First-principles data

A (11-20) slab of NiAg (space group P-6m2, No. 187) (8.1 Å slab) was studied in PBEsol (remark: doubtful), where its DOS within ~0.2 eV of E_F equals 1.165 states/eV per atom. A (100) slab of Cd2ZnTe3 (space group I-4m2, No. 119) (9.1 Å slab) was studied in PET-MAD-S 1.6 (machine-learned potential), where its surface energy per unit area equals 0.29 J m-2. Hf3Ti3O (space group Cm) was studied in LAK, where its DOS within ~0.4 eV of E_F equals 0.663 states/eV per atom. CuAl2-type CrSb2 (space group I4/mcm, No. 140) was studied in LDA, where its net magnetic moment μ equals 0.64 μB/atom. Measurements on CrSb2 (I4/mcm) find a saturation moment per atom of 0.4 μB (saturation moment). Li3Ag (space group Fm-3m, No. 225) was studied in PET-OMAD-S (machine-learned potential) (remark: doubtful: the cell and its end members may not have kept one structure), where its ΔE_mix vs. Im-3m Li and Im-3m Ag equals -133.4 meV/atom. SnSi3S4Se4 (space group P1, No. 1) was studied in PBEsol, where its ΔE_f equals -0.47 eV per atom. Within HSE06@PBE, a (100) slab of SnSiO4 (space group Pmn2_1, No. 31) (8.9 Å slab) is found to have a calculated energy band gap of 2.23 eV. Boron substituting for silicon (B_Si) in orthorhombic tridymite (SiO2) (space group C222_1, No. 20) (site fraction 1/12) was studied in r²SCAN (remark: doubtful: it includes the strain energy of another functional's geometry), where its energy of substitution equals 4.62 eV. Within PBEsol, tungsten substituting for molybdenum (W_Mo) in beta-MoGe2 (+1% (001) epitaxial strain, dopant fraction 1/9) is found to have an energy of substitution of 0.63 eV. Within PET-OMat-S (machine-learned potential), a (111) slab of L12 Ni3Pt (8.4 Å slab) is found to have a surface energy per unit area of 1.83 J m-2. A neutral indium vacancy (V_In) (site 2 of 4) in In4GaAs5 (space group Cm, No. 8) (30-atom supercell, elemental reference states) was studied in PET-OMat-S (machine-learned potential), where its E_f equals 2.96 eV. A neutral tin vacancy (V_Sn) in SnSi7 (space group P-43m, No. 215) (Sn-rich environment, 32 atoms per supercell) was studied in r²SCAN, where its E_f equals 3.56 eV.